## MoSnS4, freestanding sheet, same cell size and shape as ZrSnS4
DFT (r2SCAN) results
remark: doubtful
density of states within about 0.2 eV of the Fermi level: 0.369 states/eV per atom

## La4C2N5 in C2/m
DFT (PBEsol) results
mean distance from the C site to its 2 nearest neighbours: 1.420 Å

## gallium phosphide in P6_3mc, same cell size and shape as GaAs
PET-MAD-S 1.6+D3(BJ) (machine-learned potential) results
elastic constant C44: 39.00 GPa
Poisson's ratio (Hill average): 0.146
longitudinal speed of sound in a polycrystal: 5.441 km/s
transverse speed of sound in a polycrystal: 3.502 km/s
elastic Debye temperature: 405.8 K
experiment: unstrained GaP (F-43m): longitudinal speed of sound 6.32 km/s (298 K), transverse speed of sound 3.75 km/s; unstrained GaP (sphalerite, F-43m): Debye temperature 446 K; unstrained GaP (zincblende, F-43m): Poisson's ratio 0.307

## ordered Si0.5Ge0.25Sn0.25 in P3m1, +1.6% equibiaxial strain in (11-20)
DFT (PBEsol) results
density of states within about 0.2 eV of the Fermi level: 0.216 states/eV per atom
energy relative to the unstrained cell: 4.233 meV/atom
mean in-plane stress, positive in tension: 1.855 GPa

## TaNbN2 in P3m1, +1% uniaxial strain along [11-20]
AM05 results
density of states within about 0.4 eV of the Fermi level: 0.196 states/eV per atom

## Ca3La3Sn2 in Pmmm
DFT (PBE) results
density of states within about 0.2 eV of the Fermi level: 0.998 states/eV per atom

## Eu3Ni6Al2 in Im-3m
PBE+U results
formation energy: -0.26 eV per atom

## Al3AsSb2 in P3m1
DFT (PBE) results
formation energy: -0.24 eV per atom

## RuRh in R-3m, -1.5% equibiaxial strain in (11-20)
revTPSS results
remark: doubtful
energy relative to the unstrained cell: 14.33 meV/atom

## Ta3AlC2 in P63/mmc, +1% uniaxial strain along [1-100]
DFT (PBE) results
density of states within about 0.4 eV of the Fermi level: 0.216 states/eV per atom
energy relative to the unstrained cell: 1.643 meV/atom
uniaxial stress, positive in tension: 3.791 GPa

## SnSi5Ge6 in P3m1
GFN1-xTB (tight binding) results
lowest optical phonon at the zone centre (negative if imaginary): 30.53 cm⁻¹

## GdO in R3m
MACE-MPA-0 (machine-learned potential) results
volume: 19.3 Å³ per atom

## CaCdPF in P4/nmm
rVV10 results
shear modulus (Hill average): 24.16 GPa
Young's modulus (Hill average): 63.78 GPa
elastic constant C11: 123.3 GPa
elastic constant C12: 27.78 GPa
elastic constant C13: 39.46 GPa

## Ag5FCl4 in I4/mmm, +1% biaxial strain in the (100) plane
DFT (PBEsol) results
lattice constant c: 5.252 Å
density: 5.663 g/cm³
mean distance to the nearest neighbour: 2.504 Å
shortest distance from F to its first shell of neighbours: 2.404 Å
longest distance from F to its first shell of neighbours: 2.626 Å
strain normal to the (100) plane: -1.543 %

## ordered Ga0.6Al0.4Sb in R3m
PET-OMat-S (machine-learned potential) results
lowest optical phonon at the zone centre (negative if imaginary): 33.13 cm⁻¹

## AuBr in P42/ncm, -1.5% uniaxial strain along [100]
PBE+D3(BJ) results
volume: 27.2 Å³ per atom
experiment: unstrained AuBr (P42/ncm): volume 28.02 Å³/atom (diffraction)